At the PBEsol+DMFT level, TiZrGe₂As₂ (P4mm, no. 99) shows a maximum long-time d-shell magnetic moment in the paramagnetic phase of 0.083 μ_B, a max. instantaneous d moment of 1.605 μ_B and a quasiparticle mass renormalization of 1.045.

According to r2SCAN meta-GGA, In3GaSb2As2 (P3m1) has a frequency of the lowest Γ-point optical mode (negative values denote imaginary frequencies) of 28.80 cm-1, an average lattice thermal conductivity at 300 K of 6.889 W/mK, a κ_L (⊥ c, 300 K) of 7.320 W/mK, a lattice thermal conductivity κ_L along c at 300 K of 6.025 W/mK and a Tr(κ_L)/3 at 300 K with zero isotopic mass variance of 6.915 W/mK.

According to DFT-LDA, WPt₂ (I4/mmm, no. 139) (remark: doubtful) has an average Fermi velocity of 2.332 10⁵ m/s.

According to DD-r²SCANH, InAlMo₂O₈ (P3̄m1, no. 164) has a theoretical minimum direct band gap of 5.302 eV.

According to r2SCAN meta-GGA, K3Na6As2P (Immm) has an average distance d_avg from As to the 8 nearest atoms of 3.170 Å.

According to DFT (PBEsol), BaMgPt2Zn (I-4m2) has an electrical resistivity at 300 K of 18 uOhm cm.

At the HSE06 hybrid DFT level, SrCu₂O₃ (Cmmm, no. 65) (pressure: 5 GPa) shows a theoretical band-gap energy of 0.0 eV.

At the r2SCAN meta-GGA level, Sr₃V₂O₈ (R3̄m, no. 166) (biaxially strained by +3% in the (101̄0) plane) shows a unit-cell edge length a of 5.536 Å, a unit-cell edge length c of 20.73 Å, a D_calc of 4.341 g cm⁻³, a ⟨d_NN⟩ of 1.901 Å, a shortest bond length from V to its first coordination sphere of 1.703 Å and a longest V–neighbour distance in the first coordination sphere of 1.721 Å. Measurements on unstrained Sr3V2O8 (trigonal R-3m) find a = 5.622, c = 20.115 Å (300 K, powder XRD).

At the HISS level, Ga₄AlP₃Sb₂ (R3m, no. 160) shows a theoretical band-gap energy of 0.7 eV.

According to DFT (PBEsol), LaTeBr (P4/nmm) (on the lattice of LaTeCl) (remark: doubtful: the gap is so narrow that the bands may be crossed or inverted) has a theoretical minimum direct band gap of 0.028 eV.

According to optB88-vdW, KInO₂ (R3̄m, no. 166) (constrained to the KLuO₂ lattice) (remark: without LO-TO splitting) has a highest phonon wavenumber at q = 0 (without LO–TO splitting) of 470 cm-1.

At the HSE06 hybrid DFT level, Nb₄MoSi (Cmmm, no. 65) shows a mean atomic volume of 17 A^3/atom.

According to DFT (PBEsol), Nb₂Ni (I4/mcm, no. 140) has a bulk modulus of 208 GPa.

At the r2SCAN meta-GGA level, TaVGa2 (Amm2) (+1.6% biaxial strain in the (001) plane) shows an electronic DOS in a window of about ±0.2 eV centered on the Fermi energy of 0.334 states/eV per atom and an average Fermi velocity of 3.349 10⁵ m/s.

At the rev-vdW-DF2 level, HfAl₇ (Fm3̄m, no. 225) shows an electronic DOS in a window of about ±0.2 eV centered on the Fermi energy of 0.537 states/eV per atom.

At the HLE17 level, TlMgBiBr₆ (P312, no. 149) shows a hole effective mass m_h* harmonically averaged over directions of 2.284 m_e.

According to r2SCAN meta-GGA, β-Ga2O3 (C2/m) (-1.2% biaxial strain in the (100) plane) has a frequency of the lowest Γ-point optical mode (negative values denote imaginary frequencies) of 109.2 cm-1, a mean clamped-ion dielectric constant of 3.750 and a n_avg (long-wavelength limit, mean over directions) of 1.937. When unstrained Ga2O3 (C2/m) is measured, the electronic permittivity is 3.7 (from n squared). When unstrained Ga2O3 (β, C2/m) is measured, the refractive index is 1.95 (at 800 nm, approximate, anisotropy very small).

According to r2SCAN meta-GGA, BaPdO3 (R-3) has a mean atomic volume of 15 A^3/atom.

At the r2SCAN meta-GGA level, AgGaSeTe (Cc, no. 9) (pressure: 3 GPa) shows a mean atomic volume of 26 A^3/atom.

According to MS-PBEl, FeMn₂CoAl₂ (I4/mmm, no. 139) (remark: doubtful: it includes the strain energy of another functional's geometry) has an E_mix (ref. FeCo₃Al₂ and FeMn₃Al₂, both P4/mmm) of 82.75 meV atom⁻¹.

At the DFT (PBEsol) level, Co₃Ni₂ (C2/m, no. 12) shows a polycrystalline longitudinal sound velocity of 6.530 km s⁻¹, a polycrystalline transverse sound velocity of 3.597 km s⁻¹ and a Debye temperature (elastic) of 546.9 K.

At the r2SCAN meta-GGA level, Ba₂AuInO₄ (P4/mmm, no. 123) shows an enthalpy of formation of -2.1 eV/atom.

According to r2SCAN meta-GGA, Ti₆HfNb₂In₃ (Cmmm, no. 65) (biaxially strained by +2.4% in the (001) plane) has a unit-cell edge length a of 4.895 Å, a lattice parameter b of 14.63 Å, a unit-cell edge length c of 6.383 Å, a D_calc of 7.234 g cm⁻³, a ⟨d_NN⟩ of 2.859 Å and a shortest bond length from Ti to its first coordination sphere of 2.810 Å.

According to r2SCAN meta-GGA, MgBe₂ZnS₄ (P4̄2m, no. 111) (remark: without LO-TO splitting) has a highest phonon wavenumber at q = 0 (without LO–TO splitting) of 557 cm-1.